DFT results

P2PrS7Tl (space group No. 14) by r2SCAN+rVV10 => number of electrons in occupied 6s states per Tl atom 2.0, centre of gravity of the occupied Tl 6s states with respect to the top of the valence band -3.65 eV, number of electrons in occupied 6p states per Tl atom 0.8, number of electrons in occupied 5d states per Pr atom 1.8, number of electrons in occupied 3p states per P atom 2.8, number of electrons in occupied 3p states per S atom 4.5
Ba4P2O (space group I4/mmm) by HSE06 hybrid DFT => calculated Eg 1.28 eV
BiLiSe2 (space group No. 166) by r2SCAN meta-GGA => energy above the hull (EAH) 0.0 meV/atom, energy of cohesion 3.05 eV/atom, mass density 6.38 g cm⁻³, energy of formation including the spin-orbit interaction -0.744 eV/atom
AgLa3N (space group No. 63) by r2SCAN+rVV10 => interband ε2 at 0.5 eV 70, interband ε2 at 0.75 eV 52, interband ε2 at 1 eV 34, interband ε2 at 1.25 eV 22, interband ε2 at 1.5 eV 20, interband ε2 at 2 eV 11
O9P2Te2 (space group No. 9) by HSE06 hybrid DFT => calculated smallest direct gap 5.07 eV, calculated SOC-corrected band gap 4.92 eV, calculated minimum direct band gap with spin-orbit coupling 4.94 eV [measured: band gap = 4.3 eV]
Cl4NaSc (space group No. 60) by r2SCAN+rVV10 => electron density-of-states effective mass 13 m_0, effective conduction band density of states (300 K) 1.2e+21 per cm³, energy offset of the second conduction band from the first 0.00 eV, hole mass 6.5 m_0, hole DOS effective mass 5.6 m_0, effective valence band density of states (300 K) 3.3e+20 per cm³
CaGd4N4O (space group No. 87) by r2SCAN meta-GGA => net magnetic moment μ 2.80 μB/atom
Ce3PbSn6 (space group No. 65) by r2SCAN meta-GGA => volume 27.9 Å³ per atom
CaAgHgBr5 (space group C2/c) by r2SCAN+rVV10 => shortest Hg–Br bond length 2.55 angstrom, shortest Ag–Br bond length 2.57 angstrom, shortest Ca–Br bond length 2.84 angstrom
Cl4Cs3F3Pb2 (space group No. 44) by r2SCAN+rVV10 => effective hole mass along the crystallographic c axis 0.32 m_0, a-axis hole effective mass 0.80 m_0
B2IrLa2N2Ni (space group No. 115) by r2SCAN meta-GGA => average Bader volume of La 18.8 Å^3, average Bader volume of Ni 11.7 Å^3, average Bader volume of Ir 18.4 Å^3, average Bader volume of B 5.7 Å^3, average Bader volume of N 14.4 Å^3
BBi2Ti6 (space group No. 189) by r2SCAN meta-GGA => E_form -0.37 eV/atom
BaO3Sn2 (space group No. 15) by r2SCAN meta-GGA => calculated Eg 1.38 eV
HgPu2O2 (space group I4/mmm) by r2SCAN meta-GGA => E_form -2.41 eV/atom
Ag3S3Sr (space group No. 148) by r2SCAN meta-GGA => reflectivity for light of wavelength 450 nm 17 %, reflectivity for light of wavelength 550 nm 12 %, reflectivity for light of wavelength 633 nm 8 %, reflectivity for light of wavelength 650 nm 8 %
HfSb2Sn4Zr2 (space group No. 5) by r2SCAN meta-GGA => plasma energy ħω_p 3.85 eV, root mean square (RMS) electron velocity on the Fermi surface 6.22 ×10⁵ m/s, electrical resistivity times electron MFP 23.0 ×10⁻¹⁶ Ω m², minimum plasma energy ħω_p 3.79 eV, ωp,max 3.94 eV, resistivity–mean free path product along the best axis 21.4 ×10⁻¹⁶ Ω m²